First-principles data

We ran AM05 on GeSi₃O₈ in Pmmm, #47 and found that its volume per atom is 8.3 A^3/atom.
When InYN₂ in P4/mmm, #123 is calculated with DFT-PBEsol, the volume per atom is 13.5 A^3/atom.
When NiPt₂Pd₃SiGe₂ in Pm, #6 is calculated with DFT-PBEsol, the volume per atom is 14.2 A^3/atom.
When Zn₂CdSe₃ in Imm2, #44 is calculated with PBEsol+D3(BJ), the volume per atom is 23.9 A^3/atom.
When Tl3AsSe3 in R3m is calculated with DFT-PBEsol, the volume per atom is 27.7 A^3/atom. Measurements on Tl3AsSe3 (R3m) find a volume of 28.50 Å³/atom (diffraction).
We ran BLYP+D3 on Cd2Zn6S6TeSe in Pm and found that its volume per atom is 23.0 A^3/atom.
We ran PET-MAD-S 1.6 (machine-learned potential) on MoRu in P-6m2 and found that its volume per atom is 14.6 A^3/atom.
We ran DFT-PBEsol on InAgK₂Br₆ in Fm-3m, #225 and found that its volume per atom is 31.7 A^3/atom.
We ran DFT-PBE on ilmenite cadmium metastannate and found that its volume per atom is 13.8 A^3/atom.
When NiCuBaAs₂ in I-4m2, #119 is calculated with DFT-PBE, the volume per atom is 20.8 A^3/atom.
When Al3InP4 in P-43m is calculated with PBE+D4, the volume per atom is 21.4 A^3/atom.
When PtPdAs₄ in P2₁/c, #14 is calculated with DFT-r2SCAN, the volume per atom is 18.2 A^3/atom.
We ran SevenNet-0 (machine-learned potential) on Mg₂SrBa₃P₃Cl₃ in Cm, #8 and found that its volume per atom is 31.8 A^3/atom.
We ran DFT-PBE on ZnMgO₂ in Pmn2₁, #31 and found that its volume per atom is 12.2 A^3/atom.
When ZnMg₃F₈ in Immm, #71 is calculated with DFT-PBEsol, the volume per atom is 11.1 A^3/atom.
We ran DFT-PBE on magnesium metasilicate in C2/m, #12 and found that its volume per atom is 10.3 A^3/atom. As measured, MgSiO3 (Pbca) has a volume of 10.39 Å³/atom (diffraction).